At the PET-OMAD-S (machine-learned potential) level, Mg4PtAu3Sb4 in No. 215 shows an atomic volume of 21.8 Å³/atom.

According to HISS, Ti6AuTe2 in No. 189 has an atomic volume of 18.0 Å³/atom.

According to GAM, GeSiO4 in Cmmm (+1% biaxial strain in the (001) plane) has an atomic volume of 9.0 Å³/atom.

At the r2SCAN+SOC level, Si3C in No. 44 shows an atomic volume of 15.0 Å³/atom.

At the r²SCAN level, Pb6S5Te in No. 12 shows an atomic volume of 28.0 Å³/atom.

At the r2SCAN+D3(BJ) level, ScB3N4 in No. 115 shows an atomic volume of 7.5 Å³/atom.

At the LDA level, R-diniobium pentoxide (uniaxial strain ∥ [010]: +2%) shows an atomic volume of 14.1 Å³/atom. When unstrained Nb2O5 (C2/m) is measured, the volume is 14.64 Å³/atom (diffraction).

At the LDA level, CsHO in No. 36 shows an atomic volume of 15.7 Å³/atom.